DFT results

Crystal & Symmetry & Theory & Shear modulus [GPa] & Young's modulus [GPa] & expt. \\
\hline
YPd3S4 & Pm-3n, no. 223 & r2SCAN meta-GGA & 28 & 79 & - \\
MgAu2In & Fm-3m, no. 225 & r2SCAN meta-GGA & 16 & 46 & - \\
BeMnAlO4 & P2_1, no. 4 & r2SCAN+U & 103 & 266 & - \\
MoReC & P6_3mc, no. 186 & r2SCAN meta-GGA & 153 & 402 & - \\
LuNi2B2 & C2/c, no. 15 & r2SCAN meta-GGA & 73.5 & 194 & - \\
Pd6AuCd & P-6m2 & r2SCAN meta-GGA & 44 & 122 & - \\
Mg2Ti3N5 & I4_1/a, no. 88 & r2SCAN meta-GGA & 184 & 438 & - \\
CsZr2O3N & P-1, no. 2 & r2SCAN+rVV10 & 29 & 76 & - \\
Sc3Ni6SiB2 & R-3m, no. 166 & r2SCAN meta-GGA & 89 & 228 & - \\
TiMn2 & P6_3/mmc, no. 194 & r2SCAN meta-GGA & 93 & 206 & Young's modulus = 217 GPa (micro-indentation at room temperature) \\
TlCl2 & I4/mcm, no. 140 & r2SCAN+rVV10 & 7 & 19 & - \\
Ta2WOs & Fm-3m & r2SCAN meta-GGA & 144 & 370 & - \\
ErFe2B2 & I4/mmm, no. 139 & DFT (PBE) & 88 & 214 & - \\
NiGa3 & Cmmm, no. 65 & r2SCAN meta-GGA & 57 & 145 & - \\
Fe3Al2B3O12 & Ia-3d, no. 230 & r2SCAN+U & 133 & 338 & - \\
ScAlC & P4/nmm & r2SCAN meta-GGA & 91 & 218 & - \\
ReMnAl2 & P4mm & r2SCAN meta-GGA & 111 & 268 & - \\
EuMg2Bi2 & P-3m1, no. 164 & r2SCAN meta-GGA & 26 & 64 & - \\
HgAu2O4 & I41/a & r2SCAN meta-GGA & 37 & 99 & - \\
trimanganese silicide (Mn3Si) & Fm-3m, no. 225 & DFT (PBE) & 101 & 260 & - \\
NdMnCoSiC & C2/m, no. 12 & r2SCAN meta-GGA & 88 & 213 & - \\
Ni3ScO3N & Pm-3m, no. 221 & r2SCAN meta-GGA & 104 & 269 & - \\
CeOsB4 & Cmmm, no. 65 & r2SCAN meta-GGA & 191 & 454 & - \\
NbAuZn & P-6m2, no. 187 & r2SCAN meta-GGA & 62.6 & 167 & - \\